{"formula": "Sc3InN4", "sg": "I4/mmm", "case": "(100) surface, 11.3 Å film", "xc": "HSE03", "VBM depth below vacuum [eV]": 4.39}
{"formula": "BN", "case": "atomically thin sheet", "xc": "LDA", "VBM depth below vacuum [eV]": 6.08}
{"formula": "(110) chalcopyrite AgGaS2 surface", "sg": "I-42d", "case": "thickness t = 8.2 Å", "xc": "HSE06+D3(BJ)-ATM", "VBM depth below vacuum [eV]": 6.69}
{"formula": "(111) cuprite Cu2O surface", "case": "thickness t = 7.3 Å", "xc": "LDA", "VBM depth below vacuum [eV]": 5.30, "measured": "ionisation energy = 5.78 eV ((111) face, 90 K, 6 eV laser photoemission)"}